Simulation summary

HfTi₂C₂N (P3m1) was studied in r²SCAN, where its cell length a equals 3.123 Å and its unit-cell parameter c equals 7.613 Å.

Within HSE06, Sn substituting for Pb in galena (PbS) (Fm-3m) (6.25% Sn) is found to have a cell length a of 5.965 Å, a mean distance between the dopant and its 6 nearest neighbours of 2.947 Å and a ΔV/V (per-atom volumes) of -0.189 %.

Within r²SCAN, a Si_N center (next to 1 Al and 3 Ga) in ordered Ga₀.₇₅Al₀.₂₅N (Pmm2) (1 in 16) is found to have a cell length a of 3.219 Å, a b of 6.417 Å, a unit-cell parameter c of 4.528 Å, a mean distance between the dopant and its 4 nearest neighbours of 2.259 Å and a ΔV/V (per-atom volumes) of 5.062 %.

rhombohedral barium bismuth oxide (R-3) was studied in HSE06, where its cell length a equals 6.175 Å and its unit-cell parameter c equals 14.93 Å. In the lab, it shows a = 6.173, c = 15.015 Å (diffraction).